According to r2SCAN meta-GGA, TaW2Ge3Si3 (I4mm) has an atomic volume of 14.6 Å^3/atom. At the GGA-PBE level, wurtzite HgS shows an atomic volume of 27.0 Å^3/atom. In experiments on HgS (F-43m), the volume is 25.05 Å³/atom (diffraction). According to GGA-PBEsol, LiFeS2 (P-3m1) has a magnetic moment of 0.24 μB per atom. According to PET-OMat-S (machine-learned potential), CoNi4Si10 (Immm) (remark: without LO-TO splitting) has a highest-frequency Γ mode without LO–TO splitting of 394 1/cm. According to GGA-PBEsol, Co2Ni2GeSi3 (Pm) (biaxially strained by -3% in the (001) plane) has an average DOS within approximately ±0.2 eV of the Fermi level of 0.391 states/eV per atom. At the GGA-PBEsol level, WMoN2 (Pmm2) (biaxially strained by -3% in the (100) plane) shows an atomic volume of 9.7 Å^3/atom. According to AM05, InGa3As2Sb2 (P3m1) has an atomic volume of 27.6 Å^3/atom. According to GGA-PBEsol, HfVMo2N4 (Pmm2) has an atomic volume of 9.8 Å^3/atom. According to GGA-PBE, PbSi3C3Sn (P3m1) (keeping the GeSi3C3Sn lattice) has an average DOS within approximately ±0.2 eV of the Fermi level of 0.385 states/eV per atom. According to PET-OMat-S+D3(BJ) (machine-learned potential), CdZnS2 (P3m1) has a bulk modulus of 65 GPa. According to GGA-PBE, zinc-blende CdSe (F-43m) (-1.5% [001] uniaxial strain) has an atomic volume of 29.7 Å^3/atom. As measured, unstrained CdSe (P63mc) has a volume of 28.05 Å³/atom (diffraction). At the PET-OMat-S (machine-learned potential) level, YScN2 (P-3m1) shows a bulk modulus of 171 GPa.